Simulation summary

LiBaB9O15 (R-3c) by r2SCAN0 => a 10.964 Å, c lattice constant 16.993 Å [lab value: a = 10.982, c = 17.067 Å (diffraction)]
EuPO4 (P21/c) by DFT (PBE) => mean atomic volume 12 A^3/atom [lab value: volume = 11.57 Å³/atom (diffraction)]
half-Heusler HoNiSb, single point on the r2SCAN geometry by an optimally tuned hybrid (remark: 4f levels left out) => theoretical band gap 0.5 eV [lab value: band gap = 0.15 eV (thermal activation gap)]
magnesia (MgO) by revPBE => theoretical minimum direct band gap 4.33 eV [lab value: band gap = 7.8 eV (rock-salt, approximate)]